crystal & space group & system & functional & remark & volume per atom [Å^3/atom] & experiment \\
\hline
AlB4N5 & #44 & at a pressure of 3 GPa & GGA-PBEsol & - & 6.6 & - \\
RaS & P63/mmc & - & HISS & - & 35.0 & - \\
BiSbOSe2 & #36 & - & vdW-DF2 & doubtful: it relaxed to a cell whose proportions differ from the given one's by over 8% & 26.8 & - \\
NiGe & Pmmn & - & PET-OMAD-S (machine-learned potential) & - & 12.8 & NiGe (Pnma): volume = 13.40 Å³/atom (diffraction) \\